{"compound": "LiPbGe", "space_group": "P63/mmc, #194", "method": "PBEsol", "atomic volume [A^3/atom]": 22.0}
{"compound": "rocksalt indium(III) nitride", "expt.": "InN (P63mc): volume = 15.39 Å³/atom (diffraction)", "method": "SCAN", "atomic volume [A^3/atom]": 12.5}